LDA gives Cr3Si-type Mo3Pt an average volume per atom of 14.9 Å³/atom. As measured, Mo3Pt (Pm-3n) has a volume of 15.50 Å³/atom (diffraction). GGA-PBEsol gives a (10-10) slab of scandium silver selenide ScAgSe2 in P-3m1, #164 (6.7 Å thin film) an electron affinity (EA) of 4.25 eV. r²SCAN gives Y substituting for La in SrLaAgSe3 in C2/m (1 in 6) a lattice parameter a of 18.68 angstrom, a unit-cell parameter b of 4.235 angstrom, a c of 8.705 angstrom, an average distance from the dopant site to its 6 nearest neighbors of 2.894 angstrom and a ΔV/V (per-atom volumes) of -1.244 %. HSE06 gives the zirconium boride Zr2B in C2/m, #12 a calculated band gap of 0.00 eV. r²SCAN gives a (11-20) slab of zinc rhenium fluoride ZnReF6 in R-3, #148 (5.2 Å thin film) an ionization potential of 6.29 eV. GGA-PBEsol predicts that SrMn2F6 in P-31m has an E_f of -2.79 eV atom⁻¹. r²SCAN+rVV10 predicts that the chromium aluminum selenide CrAlSe3 in P21/m, #11 has a lattice parameter a of 6.252 angstrom, a unit-cell parameter b of 3.727 angstrom, a c of 10.15 angstrom, a D_calc of 4.468 g/cm3, an average nearest-neighbour interatomic distance of 2.402 angstrom and a conventional unit cell angle β of 96.91 °. SevenNet-0 (machine-learned potential) predicts that a (110) slab of intermetallic Fe3PtNi2 in P4/mmm, #123 (5.5 Å thin film) has a surface energy σ of 1.85 J/m2.